First-principles data

Task: estimate the DFT-PBEsol result for the Na(Ca) defect in CaZrF6 (calcium hexafluorozirconate) (Cmme, No. 67) (1 in 4) (remark: doubtful: the moment doesn't fit the electron count, so bands are partly filled on this k-mesh).
Answer: net spin magnetic moment per cell 0.868 μ_B and highest spin moment of any atom 0.104 μ_B

Task: estimate the HISS result for Zn5S2SeTe2 (I-4m2, No. 119).
Answer: calculated bandgap 2.3 eV

Task: estimate the DFT-r2SCAN result for Zn4Cd2STe2Se3 (Cm, No. 8).
Answer: electron effective mass 0.12 m_0

Task: estimate the DFT-r2SCAN result for PtNi2PdFe (P1, No. 1).
Answer: mean Pt–neighbor distance (12 nearest neighbors) 2.653 Å

Experimentally, PbO2 (Pbcn) has a = 4.948, b = 5.951, c = 5.497 Å (diffraction, on the paper's own axes).
Q: What does DFT-r2SCAN give for scrutinyite (lead dioxide)?
A: The a-axis length is 5.057 Å, the cell length b is 5.957 Å and the lattice constant c is 5.489 Å.

Q: What does TM give for the (100) surface of La3PtTe2 (I4/mmm) (8.9 Å film)?
A: The electronic DOS in a window of about ±0.2 eV centered on the Fermi energy is 0.946 states/eV per atom.

Task: estimate the HISS result for SnGeSi6 (Amm2, No. 38).
Answer: calculated maximum gap around the Fermi energy 0.870 eV and calculated HOMO-LUMO gap 0.870 eV

Q: What does DFT-PBEsol give for Mn substituting for Cd (site 1 of 5) in Cd5HgS3Se3 (P3m1) (1 in 15)?
A: The substitutional energy is 0.5 eV.